Computed values

Within DFT-LDA, NiCuAl6 [P-6m2] (at 6 GPa) is found to have a change in volume of -5.111 %.
HfWTi2O8 [Pmmm] was studied in r2SCAN meta-GGA (remark: doubtful), where its density of states within about 0.4 eV of the Fermi level equals 0.410 states/eV per atom.
WSSe [R3m] was studied in HSE06@PBE, where its calculated band gap equals 1.3 eV. Measurements on WSSe (R3m) find an optical gap of 1.77 eV (film, 1 layer, 295 K, micro-photoluminescence peak).
MgZnO2 [Pmn21] was studied in DFT (PBE), where its bulk modulus equals 121 GPa.
Within DFT (PBEsol), wolframite-type scandium tantalate (+1.6% biaxial strain parallel to (100), zero out-of-plane strain) is found to have a mean distance to the nearest neighbour of 1.969 Å, a shortest distance from O to its first shell of neighbours of 1.908 Å and a longest distance from O to its first shell of neighbours of 2.183 Å.
Within HSE06@PBE, GaInN2 [R-3m] (biaxially strained by -2.4% in the (0001) plane) is found to have a calculated smallest direct gap of 1.944 eV. Experimentally, In0.5Ga0.5N (alloy, wurtzite, P63mc) has a band gap of 1.75 eV (film, 295 K, optical absorption).
Within revPBE, HfZrN2 [P-6m2] is found to have a density of states within about 0.2 eV of the Fermi level of 0.281 states/eV per atom.
LiMg2 [P-3m1] (under uniaxial strain of +2.25% in the [11-20] direction) was studied in DFT (PBEsol), where its density of states within about 0.2 eV of the Fermi level equals 0.406 states/eV per atom, its energy relative to the unstrained cell equals 0.890 meV/atom and its uniaxial stress, positive in tension equals 0.202 GPa.
Within DFT (PBEsol), Ba2ZnN2 [I4/mmm] is found to have a calculated band gap of 0.4 eV.
InGaAlP3 [Imm2] was studied in PET-MAD-S 1.6 (machine-learned potential), where its formation energy equals -0.5 eV per atom.
ZrCo3B2 [P6/mmm] was studied in r2SCAN meta-GGA, where its lowest optical phonon at the zone centre (negative if imaginary) equals 146.9 cm⁻¹.
Co3PtGeSi3 [Pm] was studied in r2SCAN meta-GGA (remark: doubtful), where its density of states within about 0.2 eV of the Fermi level equals 0.289 states/eV per atom.